First-principles data

Rb2V6O13 (C2/m)
functional: PBE+U
magnetic moment per atom: 0.29 μB/atom

Heusler LiAg2In (Fm-3m), +2% uniaxial strain along [111], other dimensions held
functional: PBE
average DOS within approximately ±0.2 eV of the Fermi level: 0.292 states/eV per atom
Fermi velocity averaged over the Fermi surface: 11.96 10⁵ m/s
strain energy: 2.430 meV atom⁻¹
tension-positive uniaxial stress: 2.125 GPa

Mn2FeCo3Ni6 (Pmm2), +1.6% biaxial strain in the (001) plane
functional: MACE-MPA-0 (machine-learned potential)
volume per atom: 11.5 Å³/atom

Hf2TaSe6, sheet, +3.2% biaxial strain in its plane
functional: r2SCAN+rVV10
workfunction: 5.01 eV

Cs₂ZnSeSO₆ (#166), +1% isotropic strain within the (0001) plane
functional: PBEsol
strain energy: 1.251 meV atom⁻¹
avg. in-plane stress (+ = tension): 1.345 GPa

In₂Ga₂Sb₃As (#25)
functional: PET-MAD-S 1.6 (machine-learned potential)
volume per atom: 30.2 Å³/atom

Mn₃WP₂As₂ (#6)
functional: LDA
remark: doubtful: it includes the strain energy of another functional's geometry
E_f: -0.39 eV per atom

Hf₃Si₃N₈ (#174)
functional: PET-OMAD-S+D3(BJ) (machine-learned potential)
lowest zone-center optical phonon frequency (negative if imaginary): -123.8 cm^-1

PtPd₂NiSi₄ (#6), -1% isotropic strain within the (001) plane
functional: PBE
average DOS within approximately ±0.2 eV of the Fermi level: 0.316 states/eV per atom
strain energy: 2.231 meV atom⁻¹
avg. in-plane stress (+ = tension): -2.226 GPa

Ga₅AlSb₆ (#156), under an applied pressure of 6 GPa
functional: MACE-MPA-0 (machine-learned potential)
volume per atom: 27.1 Å³/atom

orthorhombic Tl₂Ba₂CuO₆ (#64), -2.4% isotropic strain within the (001) plane
functional: PBE+D3
volume per atom: 16.1 Å³/atom
experiment: unstrained Tl2Ba2CuO6 (Cmce): volume = 15.87 Å³/atom (diffraction)

CoCu (#187)
functional: vdW-DF
magnetic moment per atom: 0.78 μB/atom